Calculated properties

## monoclinic C$_{22}$Cl$_{14}$ (C2/m)
rVV10 results
remark: without LO-TO splitting
ω$_{max}$(Γ): 2221 cm^-1

## SrCaAu2Pb2 (P-3m1)
PET-OMat-S (machine-learned potential) results
remark: without LO-TO splitting
ω$_{max}$(Γ): 172 cm^-1

## tetragonal CO$_{2}$ (P4$_{2}$/mnm)
DFT-LDA results
remark: without LO-TO splitting
ω$_{max}$(Γ): 2364 cm^-1
expt.: CO2 (alpha-CO2 (cubic), Pa-3): highest zone-centre phonon = 2344 cm⁻¹ (film, 65 K, infrared transmission spectroscopy)

## tetragonal Ti$_{3}$Ru$_{5}$ (P4/mmm)
PET-OMat-S (machine-learned potential) results
remark: without LO-TO splitting
ω$_{max}$(Γ): 330 cm^-1

## Ge2CuS3 (P-3m1)
PET-OMAD-S (machine-learned potential) results
remark: without LO-TO splitting
ω$_{max}$(Γ): 285 cm^-1

## cubic ordered Sn$_{0.375}$Ge$_{0.625}$ (P-43m)
GFN1-xTB (tight binding) results
remark: without LO-TO splitting
ω$_{max}$(Γ): 230 cm^-1

## tetragonal Sc$_{6}$Cu$_{2}$ZnAg$_{3}$ (I4mm)
DFT (PBEsol) results
remark: without LO-TO splitting
ω$_{max}$(Γ): 231 cm^-1

## triclinic C$_{14}$H$_{10}$Br$_{4}$FeS$_{9}$ (P-1), at 2 gigapascals
rVV10 results
remark: without LO-TO splitting
ω$_{max}$(Γ): 3073 cm^-1

## cubic Zr$_{4}$Fe$_{7}$Ge$_{6}$ (Im-3m)
MACE-MPA-0 (machine-learned potential) results
remark: without LO-TO splitting
ω$_{max}$(Γ): 268 cm^-1

## LiCuSe (P63/mmc)
DFT-LDA results
remark: doubtful: it relaxed to a cell whose proportions differ from the given one's by over 8%; without LO-TO splitting
ω$_{max}$(Γ): 389 cm^-1

## HfCr3Al2C2 (P3m1)
SevenNet-l3i5 (machine-learned potential) results
remark: without LO-TO splitting
ω$_{max}$(Γ): 658 cm^-1

## orthorhombic VIrRhCo (Pmmm)
DFT (PBEsol) results
remark: without LO-TO splitting
ω$_{max}$(Γ): 248 cm^-1

## SrMn2F6 (P-31m)
DFT (PBEsol) results
remark: without LO-TO splitting
ω$_{max}$(Γ): 417 cm^-1

## monoclinic CoPt$_{2}$Ni$_{6}$ (C2/m)
EAM (force field) results
remark: without LO-TO splitting
ω$_{max}$(Γ): 282 cm^-1

## rhombohedral ordered NbGa$_{0.5}$Al$_{1.5}$ (R-3m)
HSE03 results
remark: without LO-TO splitting
ω$_{max}$(Γ): 538 cm^-1

## rhombohedral Ru$_{2}$Te$_{3}$ (R-3)
DFT (PBEsol) results
remark: without LO-TO splitting
ω$_{max}$(Γ): 217 cm^-1

## monoclinic B$_{4}$N$_{2}$PBi (Cm)
PET-OMat-S (machine-learned potential) results
remark: without LO-TO splitting
ω$_{max}$(Γ): 1225 cm^-1

## PbSi7C2 (Imm2)
PET-OMat-S (machine-learned potential) results
remark: without LO-TO splitting
ω$_{max}$(Γ): 724 cm^-1

## cubic MgLa$_{3}$Fe (Pm-3m)
MACE-MPA-0 (machine-learned potential) results
remark: without LO-TO splitting
ω$_{max}$(Γ): 160 cm^-1

## tetragonal TaMn$_{2}$Ga (P4/mmm)
DFT-LDA results
remark: without LO-TO splitting
ω$_{max}$(Γ): 295 cm^-1

## monoclinic NiTlS (C2/m)
HSE06 hybrid DFT results
remark: doubtful: it relaxed to a cell whose proportions differ from the given one's by over 8%; without LO-TO splitting
ω$_{max}$(Γ): 386 cm^-1

## hexagonal LaAuSi (P6$_{3}$mc)
SevenNet-l3i5 (machine-learned potential) results
remark: doubtful; without LO-TO splitting
ω$_{max}$(Γ): 263 cm^-1

## InAl3As3Bi (Amm2)
GFN1-xTB (tight binding) results
remark: without LO-TO splitting
ω$_{max}$(Γ): 359 cm^-1

## HfZr2Cu (P4/mmm)
r2SCAN meta-GGA results
remark: without LO-TO splitting
ω$_{max}$(Γ): 177 cm^-1

## Nb3TaTi4 (P4/mmm)
DFT (PBEsol) results
remark: without LO-TO splitting
ω$_{max}$(Γ): 218 cm^-1

## tetragonal TaFeNi$_{2}$ (I4/mmm)
PET-OMat-S (machine-learned potential) results
remark: without LO-TO splitting
ω$_{max}$(Γ): 244 cm^-1

## orthorhombic Pd$_{3}$Cu$_{3}$Ga$_{2}$ (Pmmm)
DFT (PBEsol) results
remark: without LO-TO splitting
ω$_{max}$(Γ): 238 cm^-1

## orthorhombic Nb$_{3}$Mo$_{2}$Rh (Cmmm)
MACE-MPA-0 (machine-learned potential) results
remark: without LO-TO splitting
ω$_{max}$(Γ): 246 cm^-1

## Ga4AlN2As3 (Imm2)
PET-MAD-S 1.6 (machine-learned potential) results
remark: without LO-TO splitting
ω$_{max}$(Γ): 533 cm^-1

## orthorhombic NbMoPtAl$_{5}$ (Pmm2)
DFT (PBEsol) results
remark: without LO-TO splitting
ω$_{max}$(Γ): 384 cm^-1

## tetragonal Hf$_{4}$WMn$_{5}$ (P4/mmm)
DFT (PBEsol) results
remark: without LO-TO splitting
ω$_{max}$(Γ): 293 cm^-1

## Al3MoRu2 (P4/mmm)
DFT (PBEsol) results
remark: without LO-TO splitting
ω$_{max}$(Γ): 362 cm^-1